We ran r2SCAN meta-GGA on BaV₂O₆ (barium vanadium oxide) [Pbam] (with the lattice vectors of BaNb₂O₆) and found that its theoretical E_gap is 1.70 eV.

We ran r2SCAN+rVV10 on HfRu₂Si₂ (hafnium ruthenium silicide) [I4/mmm] and found that its theoretical E_gap is 0.00 eV.

When CaRuIrAs2 [I-4m2] is calculated with r2SCAN+SOC, the theoretical E_gap is 0.00 eV.

When GaIn2BAs4 [P3m1] is calculated with r2SCAN-L, the theoretical E_gap is 0.00 eV.

When SrHfNiAs₂ (strontium hafnium nickel arsenide) [I4̄m2] (with the lattice vectors of SrTiNiAs₂) is calculated with r2SCAN+rVV10, the theoretical E_gap is 0.00 eV.

We ran HSE06 hybrid DFT on Mo₄C₃ (molybdenum carbide) [R3m] and found that its theoretical E_gap is 0.00 eV.

We ran DFT-LDA on Ti2TaMo3 [Cmmm] (+1% uniaxial strain along [100]) and found that its theoretical E_gap is 0.00 eV.

We ran DFT-LDA on Sc₂PSe [C2/m] and found that its theoretical E_gap is 0.00 eV.

In the lab, unstrained BaSe3 (P-421m) shows a band gap of 1.6 eV (powder, optical absorption edge). We ran HSE06 hybrid DFT on BaSe₃ (barium selenide) [P4̄2₁m] (uniaxially strained by +2.4% along [100]) and found that its theoretical E_gap is 1.81 eV.

When WNi6Zn [P4/mmm] is calculated with HSE06 hybrid DFT, the theoretical E_gap is 0.00 eV.

We ran HSE06 hybrid DFT on intermetallic Nb₄TiMo [P3̄m1] and found that its theoretical E_gap is 0.00 eV.

Experiment gives BiO2 (C2/c) an optical gap of 2.0 eV (monoclinic, powder, UV-Vis diffuse reflectance). When BiO2 [C2/c] is calculated with HSE06 hybrid DFT, the theoretical E_gap is 2.51 eV.

We ran SOGGA11-X on Cu₂ZnIn₂S₅ (copper zinc indium sulfide) [Cm] and found that its theoretical E_gap is 3.18 eV.

In the lab, Ga2O3 (C2/m) shows a band gap of 4.9 eV (bulk). We ran GW (G0W0@PBE) on β-Ga2O3 [C2/m] and found that its theoretical E_gap is 4.08 eV.

As measured, LiO (P63/mmc) has an optical gap of 3.0 eV (powder, 295 K, UV/Vis diffuse reflectance). When LiO (lithium oxide) [P6̄m2] is calculated with DD-r2SCANH, the theoretical E_gap is 6.68 eV.

When Fr₂KScI₆ (francium potassium scandium iodide) [Fm3̄m] (with the lattice vectors of Fr₂KYI₆) is calculated with HSE06 hybrid DFT, the theoretical E_gap is 3.53 eV.

Measurements on unstrained ZnO (P63mc) find a band gap of 3.37 eV (300 K). We ran evGW0@r2SCAN on BCT-ZnO (+2.4% [001] uniaxial strain, lateral dimensions fixed) and found that its theoretical E_gap is 2.70 eV.

When Hg₂Te₂Se₃S [Cm] is calculated with HSE06+D3(BJ), the theoretical E_gap is 0.91 eV.

When K₂RuClBr₅ [I4mm] is calculated with HSE06 hybrid DFT (remark: doubtful), the theoretical E_gap is 1.53 eV.

We ran DFT-LDA on Ti2RuRh [Fm-3m] and found that its theoretical E_gap is 0.00 eV.

When Ta₆O (tantalum oxide) [C2/m] (under 10 GPa) is calculated with BEEF-vdW, the theoretical E_gap is 0.00 eV.

We ran PBEsol+DMFT on HfPdCuGe₂ (hafnium palladium copper germanide) [I4̄m2] and found that its theoretical E_gap is 0.00 eV.

When FeIr2Rh [I-4m2] is calculated with HSE06 hybrid DFT, the theoretical E_gap is 0.00 eV.

When Hg₇Se₆Te [R3m] (under 1 GPa) is calculated with GGA-PBEsol, the theoretical E_gap is 0.00 eV.